First-principles data

BaMn2As2 (space group I4/mmm) / r2SCAN / volume per atom: 23 A^3/atom
Nb9Se (space group P4/m, #83) / r²SCAN+rVV10 / volume per atom: 18 A^3/atom
GaCrVO4 (space group Imma, #74) / r²SCAN+U / volume per atom: 10 A^3/atom
RaBaZrPoO6 (space group R3, #146) / HSE06 / volume per atom: 16 A^3/atom
CeSiO4 (space group I41/amd) / HSE06 / volume per atom: 13 A^3/atom [expt.: volume = 12.49 Å³/atom (diffraction)]
thallium pyrovanadate (space group P-3m1, #164) / r2SCAN / volume per atom: 18 A^3/atom [expt.: volume = 18.17 Å³/atom (293 K, diffraction)]
AuScO2 (space group R-3m, #166) / HSE06 / volume per atom: 14 A^3/atom
aluminum orthovanadate (space group P-1, #2) / r2SCAN / volume per atom: 12 A^3/atom
LiHg (space group P63/mmc) / r2SCAN / volume per atom: 20 A^3/atom [expt.: LiHg (Pm-3m): volume = 17.76 Å³/atom (diffraction)]
Cr2B2O5 (space group P-1, #2) / r²SCAN+U+rVV10 / volume per atom: 11 A^3/atom
BaZnGe2Se6 (space group P1, #1) / HSEsol / volume per atom: 26 A^3/atom
Ca2CoWO6 (space group P21/c, #14) / r²SCAN+U / volume per atom: 12 A^3/atom [expt.: volume = 11.67 Å³/atom (diffraction)]
Na5V3O8 (space group P1, #1) / r2SCAN / volume per atom: 11 A^3/atom
CsMn2Cl6 (space group P-1) / r²SCAN+rVV10 / volume per atom: 26 A^3/atom
Li2ZrSiO5 (space group P-1, #2) / r2SCAN / volume per atom: 11 A^3/atom
La4NiSb2As2 (space group P63/mmc, #194) / r2SCAN / volume per atom: 29 A^3/atom